First-principles data

Ba2Rh2Sn2N [C2/m, monoclinic] was studied in r2SCAN meta-GGA (remark: metallic, and in good metals electrons carry most of the heat), where its bulk over shear modulus equals 2.41, its longitudinal sound speed equals 3.45 km/s, its transverse sound speed equals 1.78 km/s, its mean sound speed equals 2.00 km/s, its Debye temperature equals 202 K and its minimum lattice thermal conductivity equals 0.45 W/(m K).
V6GaP [Pm-3] was studied in r2SCAN meta-GGA (remark: metallic, and in good metals electrons carry most of the heat), where its bulk over shear modulus equals 2.19, its longitudinal sound speed equals 6.98 km/s, its transverse sound speed equals 3.72 km/s, its mean sound speed equals 4.15 km/s, its Debye temperature equals 529 K and its minimum lattice thermal conductivity equals 1.5 W/(m K).
Within r2SCAN meta-GGA, Ti3Ta3Pt2 [R32, rhombohedral] (remark: metallic, and in good metals electrons carry most of the heat) is found to have a bulk over shear modulus of 1.91, a longitudinal sound speed of 5.11 km/s, a transverse sound speed of 2.83 km/s, a mean sound speed of 3.16 km/s, a Debye temperature of 370 K and a minimum lattice thermal conductivity of 0.93 W/(m K).
Ba2Sc2Mg15 [R-3m, rhombohedral] was studied in r2SCAN meta-GGA (remark: metallic, and in good metals electrons carry most of the heat), where its bulk over shear modulus equals 1.53, its longitudinal sound speed equals 5.10 km/s, its transverse sound speed equals 3.01 km/s, its mean sound speed equals 3.34 km/s, its Debye temperature equals 331 K and its minimum lattice thermal conductivity equals 0.69 W/(m K).
LaTaNbIr2 [I-4m2, tetragonal] was studied in r2SCAN meta-GGA (remark: metallic, and in good metals electrons carry most of the heat), where its bulk over shear modulus equals 2.80, its longitudinal sound speed equals 4.32 km/s, its transverse sound speed equals 2.13 km/s, its mean sound speed equals 2.39 km/s, its Debye temperature equals 257 K and its minimum lattice thermal conductivity equals 0.62 W/(m K).
Within r2SCAN meta-GGA, Sc3Ru2Ag [P4/mmm, tetragonal] (remark: metallic, and in good metals electrons carry most of the heat) is found to have a bulk over shear modulus of 2.36, a longitudinal sound speed of 5.09 km/s, a transverse sound speed of 2.65 km/s, a mean sound speed of 2.96 km/s, a Debye temperature of 340 K and a minimum lattice thermal conductivity of 0.86 W/(m K).
In experiments on ReO2 (Pbcn), the Debye temperature is 560 K (by low-temperature heat capacity, on a single crystal). monoclinic ReO2 [P2_1/c, monoclinic] was studied in r2SCAN meta-GGA, where its bulk over shear modulus equals 1.89, its longitudinal sound speed equals 5.94 km/s, its transverse sound speed equals 3.31 km/s, its mean sound speed equals 3.69 km/s, its Debye temperature equals 496 K and its minimum lattice thermal conductivity equals 1.4 W/(m K).
Fe3O2(BO3) [Pbam, orthorhombic] was studied in r2SCAN+U, where its bulk over shear modulus equals 2.77, its longitudinal sound speed equals 7.34 km/s, its transverse sound speed equals 3.63 km/s, its mean sound speed equals 4.07 km/s, its Debye temperature equals 562 K and its minimum lattice thermal conductivity equals 1.7 W/(m K).